Calculations on GaIn3N2As2 (space group Cm) with HSE06 hybrid DFT yield a mean atomic volume of 19.8 Å³ per atom.

Calculations on In3S2 (space group R-3m) with rev-vdW-DF2 yield a mean atomic volume of 24.9 Å³ per atom.

Measurements on unstrained WC (P-6m2) find a volume of 10.32 Å³/atom (diffraction). Calculations on hexagonal WC (biaxially strained by +1.5% in the (11-20) plane) with PET-MAD-S 1.6 (machine-learned potential) yield a mean atomic volume of 10.7 Å³ per atom.

Calculations on VMg2I6 (space group P-31m) with HSE06+D3 yield a mean atomic volume of 34.6 Å³ per atom.

With r2SCAN meta-GGA, we obtain for InAlO2 (space group I4mm) (-1% [110] uniaxial strain) a mean atomic volume of 14.9 Å³ per atom.

With r²SCAN+D3(BJ), we obtain for TaMgI4 (space group R-3m) a mean atomic volume of 31.3 Å³ per atom.

With PET-OMat-S (machine-learned potential), we obtain for Al3AgTi2 (space group Cmmm) (biaxially strained by -0.75% in the (010) plane) a mean atomic volume of 16.2 Å³ per atom.

Calculations on Zn2Cd2S3Se (space group Pmm2) with AM05 yield a mean atomic volume of 22.9 Å³ per atom.